1. SiSe₂ (silicon diselenide) [I-42d, No. 122]: rev-vdW-DF2 E_f -0.39 eV atom⁻¹ [experiment: SiSe2 (phase not stated): formation enthalpy -177.6 kJ/mol (single crystal, 298.15 K, fluorine combustion calorimetry)]
2. Cs2RbInF4 [P2/m]: WC calculated E_g^dir 3.443 eV
3. Ag₅AuCa₂Ga₄ [Immm, No. 71]: PBEsol isotropic aggregate V_P 4.026 km s⁻¹, polycrystalline shear wave velocity 2.096 km s⁻¹, elastic Debye temperature θ_D 261.8 K
4. CoMoNbTi [F-43m, No. 216]: SevenNet-l3i5 (machine-learned potential) isotropic aggregate V_P 5.053 km s⁻¹, polycrystalline shear wave velocity 2.018 km s⁻¹, elastic Debye temperature θ_D 274.6 K
5. SnGe3O8 [P2/m]: PET-MAD-S 1.6 (machine-learned potential) Tr(κ_L)/3 at room temperature 27.14 W m-1 K-1, κ_l,avg (300 K, no isotope scattering) 28.26 W m-1 K-1
6. PbSi₃Sn₄ [R3m, No. 160], cell parameters taken from Sn₄GeSi₃: r2SCAN (remark: without LO-TO splitting) highest-frequency Γ mode without LO–TO splitting 473 cm-1
7. PdGe [P213]: r2SCAN+SOC volume per atom 15.7 Å3/atom [experiment: PdGe (Pnma): volume 15.75 Å³/atom (diffraction)]
8. rock-salt aluminum nitride: AM05 ε_s 18.0 [experiment: AlN (P63mc): static permittivity 8.9 (at 1 GHz)]
9. ordered Ta₀.₅Nb₀.₅V₂ [F-43m, No. 216]: r2SCAN calculated band-gap energy 0.00 eV
10. Rb2Pd3Se4 [Fmmm]: HISS (remark: doubtful) hole conductivity effective mass (directional harmonic mean) 0.984 m₀
11. NiP₃Si₂ [Imm2, No. 44], +3% strain applied along the [100] axis: r2SCAN near-Fermi-level density of states (DOS, window half-width ≈ 0.2 eV) 0.272 states/eV per atom, tension-positive uniaxial stress 4.109 GPa
12. BCsN₂Na₂ [I4/mmm, No. 139]: LDA softest optical mode frequency at q = 0 (negative if unstable) 101.1 cm-1